| formula | space group | system | method | remark | computed smallest direct gap [eV] | expt. |
|---|---|---|---|---|---|---|
| SiBr2Cl | C2/m | at 2 GPa | DD-r2SCANH | - | 6.982 | - |
| wurtzite AlAs | #186 | -2.4% [0001] uniaxial strain | GW (G₀W₀@HSE06) | - | 2.647 | unstrained AlAs (F-43m): smallest direct gap 3.13 eV |
| RhLiSSe | #160 | - | LDA | - | 0.700 | - |
| Zr₂CN₄ | #164 | - | PBEsol | - | 2.233 | - |
| BaZrO3 | Imma | - | optPBE-vdW | - | 3.262 | BaZrO3 (cubic perovskite, Pm-3m): smallest direct gap 4.86 eV (UV-visible transmittance) |
| Cd₂PbSSe₂ | #164 | at the lattice parameters of PbSn₂SSe₂ | LDA | - | 0.583 | - |
| CsScSeTe | R3m | - | HSE06 | - | 2.254 | - |
| calcite CaCO₃ | - | under an applied pressure of 8 GPa | Hartree-Fock | - | 17.14 | - |
| CuPO₄ | #82 | at the lattice parameters of CuAsO₄ | PBEsol | - | 0.647 | - |
| anticotunnite Li₂O | - | - | LDA | - | 5.698 | - |
| Cu₃AsS₂Se₂ | #5 | - | HSE03 | doubtful | 0.581 | - |
| GaIn₄P₅ | #82 | - | HSEsol | - | 1.471 | Ga0.2In0.8P (alloy, F-43m): band gap 1.54 eV (single crystal, 300 K, direct, absorption) |
| LiCuAl2Se4 | I-42m | - | HSE06 | - | 2.555 | - |
| LuScO₃ | #187 | - | HSE06 | - | 3.643 | - |
| ZnSnO3 | Amm2 | - | evGW0@r2SCAN | - | 2.768 | ZnSnO3 (R-3): optical gap 3.7 eV (at an unstated temperature, by optical absorption) |
| ZnBa₃N₂O | #123 | - | PBE0 | - | 1.988 | - |